{"formula": "tetragonal F4S3Zn5", "sg": "P-4m2, no. 115", "xc": "DFT (r2SCAN)", "electronic dielectric permittivity ε_el (r2SCAN meta-GGA)": 3.81}
{"formula": "triclinic AsGe2MgP3Zn", "sg": "P1, no. 1", "xc": "DFT (r2SCAN)", "electronic dielectric permittivity ε_el (r2SCAN meta-GGA)": 9.99}
{"formula": "orthorhombic AcCs2F5", "sg": "Pnma, no. 62", "xc": "DFT (r2SCAN)", "electronic dielectric permittivity ε_el (r2SCAN meta-GGA)": 2.27}
{"formula": "trigonal B8Ca23HgO24Sb8", "sg": "P3, no. 143", "xc": "DFT (r2SCAN)", "electronic dielectric permittivity ε_el (r2SCAN meta-GGA)": 5.43}
{"formula": "trigonal BF10Ge6LiN6", "sg": "P-3, no. 147", "xc": "DFT (r2SCAN)", "electronic dielectric permittivity ε_el (r2SCAN meta-GGA)": 2.84}
{"formula": "orthorhombic perovskite calcium titanium trioxide", "xc": "DFT (r2SCAN)", "electronic dielectric permittivity ε_el (r2SCAN meta-GGA)": 5.64, "experiment": "electronic permittivity 6 (300 K)"}
{"formula": "rhombohedral tristrontium tungstate", "sg": "R-3, no. 148", "xc": "DFT (r2SCAN)", "electronic dielectric permittivity ε_el (r2SCAN meta-GGA)": 3.62}
{"formula": "triclinic Ge3O16Ti3Zn4", "sg": "P1, no. 1", "xc": "DFT (r2SCAN)", "electronic dielectric permittivity ε_el (r2SCAN meta-GGA)": 4.66}
{"formula": "tetragonal AgBa8F8Li3Na4Te8", "sg": "P-42m, no. 111", "xc": "DFT (r2SCAN)", "electronic dielectric permittivity ε_el (r2SCAN meta-GGA)": 4.43}
{"formula": "PbMg3Ti4O12", "sg": "R-3", "xc": "DFT (r2SCAN)", "electronic dielectric permittivity ε_el (r2SCAN meta-GGA)": 4.49}
{"formula": "BeAl2SiAs4", "sg": "I-42m", "xc": "DFT (r2SCAN)", "electronic dielectric permittivity ε_el (r2SCAN meta-GGA)": 8.93}
{"formula": "Tl3SrHgTa3O14", "sg": "R-3m", "xc": "DFT (r2SCAN)", "electronic dielectric permittivity ε_el (r2SCAN meta-GGA)": 5.99}
{"formula": "CdZnO2", "sg": "Pna21", "xc": "DFT (r2SCAN)", "electronic dielectric permittivity ε_el (r2SCAN meta-GGA)": 5.80}
{"formula": "Tl2TiO5", "sg": "Pnma", "xc": "DFT (r2SCAN)", "electronic dielectric permittivity ε_el (r2SCAN meta-GGA)": 6.35}
{"formula": "Li4Zn2GaSbS8", "sg": "C2", "xc": "DFT (r2SCAN)", "electronic dielectric permittivity ε_el (r2SCAN meta-GGA)": 4.88}
{"formula": "monoclinic LaTaO4", "sg": "P21/c", "xc": "DFT (r2SCAN)", "electronic dielectric permittivity ε_el (r2SCAN meta-GGA)": 4.72, "experiment": "electronic permittivity 4.63 (monoclinic P21/c, ceramic, 300 K, infrared reflectivity fit)"}
{"formula": "monoclinic Mg2N3Ta", "sg": "C2/c, no. 15", "xc": "DFT (r2SCAN)", "electronic dielectric permittivity ε_el (r2SCAN meta-GGA)": 5.58}
{"formula": "Ba2DyTaO6", "sg": "I4/m", "xc": "DFT (r2SCAN)", "electronic dielectric permittivity ε_el (r2SCAN meta-GGA)": 4.28}
{"formula": "orthorhombic I5NaSn2", "sg": "Cmcm, no. 63", "xc": "DFT (r2SCAN)", "electronic dielectric permittivity ε_el (r2SCAN meta-GGA)": 6.03}
{"formula": "hexagonal Al3N8TaW3", "sg": "P6_3/mmc, no. 194", "xc": "DFT (r2SCAN)", "electronic dielectric permittivity ε_el (r2SCAN meta-GGA)": 11.25}
{"formula": "monoclinic NbO6Rb3Sr2", "sg": "C2/m, no. 12", "xc": "DFT (r2SCAN)", "electronic dielectric permittivity ε_el (r2SCAN meta-GGA)": 3.51}
{"formula": "rhombohedral CaMgS2", "sg": "R-3m, no. 166", "xc": "DFT (r2SCAN)", "electronic dielectric permittivity ε_el (r2SCAN meta-GGA)": 4.81}
{"formula": "orthorhombic AgCu2Se4Ta", "sg": "Pma2, no. 28", "xc": "DFT (r2SCAN)", "electronic dielectric permittivity ε_el (r2SCAN meta-GGA)": 6.03}
{"formula": "monoclinic InO14P2Sb3", "sg": "C2/m, no. 12", "xc": "DFT (r2SCAN)", "electronic dielectric permittivity ε_el (r2SCAN meta-GGA)": 2.39}
{"formula": "cubic Al3Ba2O6", "sg": "I-43m, no. 217", "xc": "DFT (r2SCAN)", "electronic dielectric permittivity ε_el (r2SCAN meta-GGA)": 8.55}
{"formula": "beta-K2SO4-type dibarium silicate", "xc": "DFT (r2SCAN)", "electronic dielectric permittivity ε_el (r2SCAN meta-GGA)": 3.35}
{"formula": "monoclinic AgAlInLiO4", "sg": "P2_1/m, no. 11", "xc": "DFT (r2SCAN)", "electronic dielectric permittivity ε_el (r2SCAN meta-GGA)": 4.37}
{"formula": "V2WO8", "sg": "P-3m1", "xc": "DFT (r2SCAN)", "electronic dielectric permittivity ε_el (r2SCAN meta-GGA)": 5.29}
{"formula": "LiNdS2", "sg": "R-3m", "xc": "DFT (r2SCAN)", "electronic dielectric permittivity ε_el (r2SCAN meta-GGA)": 5.60}
{"formula": "monoclinic As2Ir4Si3Te3", "sg": "C2, no. 5", "xc": "DFT (r2SCAN)", "electronic dielectric permittivity ε_el (r2SCAN meta-GGA)": 17.68}
{"formula": "monoclinic As4CdHgSi2", "sg": "Pc, no. 7", "xc": "DFT (r2SCAN)", "electronic dielectric permittivity ε_el (r2SCAN meta-GGA)": 13.55}
{"formula": "cubic HgK2Te", "sg": "Fm-3m, no. 225", "xc": "DFT (r2SCAN)", "electronic dielectric permittivity ε_el (r2SCAN meta-GGA)": 6.07}